Calculated properties

CdHfBr6 in R3 by HSE06+D3 → average volume per atom 30.0 Å³ per atom
Mg2InO2(BO3) in P2/m, #10 by DFT-r2SCAN → mass density 4.51 g/cm3, atomization energy per atom 5.50 eV per atom
LiAl3P2Se2 in P-4m2, #115 by DFT-HSE06 → calculated E_gap 2.69 eV
cubic FeHfF6 by DFT-PBEsol → calculated E_gap 0.00 eV
monoclinic lithium metaborate by DFT-HSE06 → calculated E_gap 7.46 eV; vs measured: optical gap 7.56 eV (vacuum-UV transmission cutoff)
K3VS4 (tripotassium tetrathiovanadate) in I-43m, #217 by DFT-HSE06 → calculated min. direct gap 2.48 eV
BaPt2Ge2 in I4/mmm by DFT-r2SCAN → mass density 9.91 g/cm3, atomization energy per atom 5.00 eV per atom, DOS at EF 0.49 per eV per atom
KLiLu2O4 in Amm2 by r2SCANh → calculated min. direct gap 4.66 eV, mass density 6.75 g/cm3
CaLu2O4 in P2/m, #10 by r2SCANh → magnetization M 0.00 μB/atom
PtGe2O6 in P4_2/mnm, #136 by r2SCAN+rVV10 → average volume per atom 9.8 Å³ per atom
MgH(BH4) in P2_1, #4 by DFT-HSE06 → calculated E_gap 5.25 eV
GdPdAl2 in Cmcm, #63 by DFT-PBE → calculated E_gap 0.00 eV
RaB2O3F2 in P31m, #157 by DFT-HSE06 → calculated E_gap 7.90 eV
Hg2ThF6 in Ibam, #72 by r2SCAN+rVV10 → mass density 8.23 g/cm3, energy relative to the most stable decomposition products 135 meV per atom, atomization energy per atom 4.42 eV per atom
CsEuCl3 (cesium europium trichloride) in Pm-3m, #221 by DFT-r2SCAN → magnetization M 1.40 μB/atom
Ba2YF7 in Immm, #71 by DFT-r2SCAN → magnetization M 0.00 μB/atom